Calculations on MgLa2 (space group I4/mmm, tetragonal) (under an applied pressure of 3 GPa) with HSE06 hybrid DFT yield an average DOS within approximately ±0.2 eV of the Fermi level of 0.783 states/eV per atom and an average band velocity magnitude at E_F of 5.341 10⁵ m/s. Calculations on WMoGeSi3 (space group P4mm, tetragonal) ((001)-plane biaxial strain: +2.25%, cell clamped out of plane) with DFT-LDA yield an average DOS within approximately ±0.2 eV of the Fermi level of 0.118 states/eV per atom. With r2SCAN meta-GGA, we obtain for TaZn7 (space group Fm-3m, cubic) (-1.5% strain applied along the [111] axis) an average DOS within approximately ±0.2 eV of the Fermi level of 0.248 states/eV per atom and a σ (uniaxial, tension positive) of -2.519 GPa. With r2SCAN+rVV10, we obtain for InCuBi2O2S2 (space group P-4m2, tetragonal) (in the unit cell of LiCuBi2O2S2) an average DOS within approximately ±0.2 eV of the Fermi level of 0.320 states/eV per atom. Calculations on SnCdSeTe (space group R3m, rhombohedral) with TASK yield an average DOS within approximately ±0.2 eV of the Fermi level of 0.043 states/eV per atom. With optB88-vdW, we obtain for V5Te4 (space group I4/m, tetragonal) an average DOS within approximately ±0.2 eV of the Fermi level of 0.657 states/eV per atom, a DOS spin polarization near E_F of -10.14 % and a max. atomic spin moment m_s of 0.161 μB. Calculations on Sr2Ga2Bi (space group Cmmm, orthorhombic) (+3% (001) biaxial strain) with HSEsol+SOC yield an average DOS within approximately ±0.2 eV of the Fermi level of 0.466 states/eV per atom, an E_strain of 11.71 meV per atom and an average of the two in-plane principal stresses (tension taken as positive) of 1.417 GPa. Calculations on YCuSi (space group P4/nmm, tetragonal) (under an applied pressure of 6 GPa) with DFT (PBEsol) yield an average DOS within approximately ±0.2 eV of the Fermi level of 0.399 states/eV per atom. With r2SCAN meta-GGA, we obtain for Hf2W2N3 (space group Imm2, orthorhombic) (-1% (010) biaxial strain) an average DOS within approximately ±0.2 eV of the Fermi level of 0.472 states/eV per atom, an E_strain of 5.384 meV per atom and an average of the two in-plane principal stresses (tension taken as positive) of -7.150 GPa. Calculations on SrP (space group P63/mmc) (started as wurtzite) with r2SCAN meta-GGA yield an average DOS within approximately ±0.2 eV of the Fermi level of 1.657 states/eV per atom, an average band velocity magnitude at E_F of 1.848 10⁵ m/s and a relative energy vs. the C2/m polymorph of 446.8 meV per atom. With r2SCAN meta-GGA, we obtain for Zr2Hf2C3N (space group R-3m, rhombohedral) an average DOS within approximately ±0.2 eV of the Fermi level of 0.136 states/eV per atom. Experiment gives CaCo2P2 (I4/mmm) an ordered moment of 0.35 μB (single crystal, for Co, 4.2 K, zero-field 59Co NMR). Calculations on CaCo2P2 (space group I4/mmm, tetragonal) with r2SCAN meta-GGA yield an average DOS within approximately ±0.2 eV of the Fermi level of 0.430 states/eV per atom, a DOS spin polarization near E_F of 20.57 % and a max. atomic spin moment m_s of 0.740 μB. With HSE06 hybrid DFT, we obtain for SnHgZnTe3 (space group I4mm) (at 1 GPa) an average DOS within approximately ±0.2 eV of the Fermi level of 0.272 states/eV per atom. Calculations on ScPS2 (space group C2/c, monoclinic) with HSE06 hybrid DFT yield an average DOS within approximately ±0.2 eV of the Fermi level of 0.336 states/eV per atom. With GAM, we obtain for Co3CuAl2 (space group P3m1, trigonal) (under an applied pressure of 4.5 GPa) an average DOS within approximately ±0.2 eV of the Fermi level of 0.875 states/eV per atom, a DOS spin polarization near E_F of -62.21 % and a max. atomic spin moment m_s of 1.671 μB. With HSE12s, we obtain for CuSn2 (space group Fm-3m, cubic) (in the unit cell of IrSn2) (remark: doubtful) an average DOS within approximately ±0.2 eV of the Fermi level of 0.410 states/eV per atom and an average band velocity magnitude at E_F of 12.55 10⁵ m/s. Calculations on CrIr7 (space group Fm-3m, cubic) with HSE06 hybrid DFT yield an average DOS within approximately ±0.2 eV of the Fermi level of 0.669 states/eV per atom, a DOS spin polarization near E_F of 5.83 %, a Voigt–Reuss–Hill shear modulus of 248.7 GPa, an E_VRH of 604.5 GPa, an elastic stiffness coefficient c11 of 606.3 GPa and an elastic stiffness coefficient c12 of 227.3 GPa. Calculations on Pt4S (space group P-421c, tetragonal) (under an applied pressure of 10 GPa) with DFT (PBEsol) yield an average DOS within approximately ±0.2 eV of the Fermi level of 0.477 states/eV per atom. With DFT (PBEsol), we obtain for Co2RhAl (space group P4/mmm, tetragonal) an average DOS within approximately ±0.2 eV of the Fermi level of 1.449 states/eV per atom, an average band velocity magnitude at E_F of 1.906 10⁵ m/s, a DOS spin polarization near E_F of -64.23 % and a max. atomic spin moment m_s of 1.631 μB. Calculations on PtPd3Ge4 (space group Pm, monoclinic) (+3.38% shear, axes [100] and [010]) with r2SCAN+rVV10 yield an average DOS within approximately ±0.2 eV of the Fermi level of 0.253 states/eV per atom. With rVV10, we obtain for Ti4AlSnC2 (space group P-6m2, hexagonal) an average DOS within approximately ±0.2 eV of the Fermi level of 0.373 states/eV per atom. With HISS+SOC, we obtain for Au6InSb (space group Pmm2, orthorhombic) (+3% strain applied along the [100] axis) (remark: doubtful: the k-mesh, or the interpolation on it, may be too coarse) an average DOS within approximately ±0.2 eV of the Fermi level of 0.244 states/eV per atom. Calculations on Lu3HfN4 (space group Cmmm, orthorhombic) with MS-PBEl yield an average DOS within approximately ±0.2 eV of the Fermi level of 0.128 states/eV per atom. With DFT-LDA, we obtain for AgCu2SbSe4 (space group I-42m, tetragonal) an average DOS within approximately ±0.2 eV of the Fermi level of 0.232 states/eV per atom.